Q: What does r2SCAN+SOC give for PtRhTi (Imm2)?
A: The calculated band gap is 0.0 eV.

Q: What does r²SCAN give for Ba2GeS4 (Ama2)?
A: The lowest optical phonon at the zone centre (negative if imaginary) is 37.54 cm⁻¹, the mean electronic relative permittivity is 4.521 and the long-wavelength refractive index (mean over directions) is 2.126.

Task: estimate the PET-MAD-S 1.6 (machine-learned potential) result for Ru$_3$TiSc$_2$Si$_3$ (Amm2).
Answer: bulk modulus 163 GPa

Q: What does WC give for PdNi5 (P-6m2)?
A: The net magnetic moment is 0.6 μB/atom.

Q: What does HISS give for Zn$_2$Ru$_2$CaB (P4/mmm)?
A: The lowest optical phonon at the zone centre (negative if imaginary) is 118.4 cm⁻¹.

Q: What does rev-vdW-DF2 give for ZrRu2Sn (Fm-3m) (+0.5% biaxial strain in the (001) plane) (remark: without LO-TO splitting)?
A: The highest zone-center phonon frequency is 203 cm-1.

Task: estimate the PBEsol result for spinel magnesium orthogermanate ((001) in-plane biaxial strain of -2%).
Answer: static dielectric constant 8

As measured, BiSI (orthorhombic paraelectric, Pnma) has a highest zone-centre phonon of 285 cm⁻¹ (film, Raman).
Task: estimate the rev-vdW-DF2 result for BiSI (bismuth thioiodide) (C2/m) (remark: without LO-TO splitting).
Answer: highest zone-center phonon frequency 265 cm-1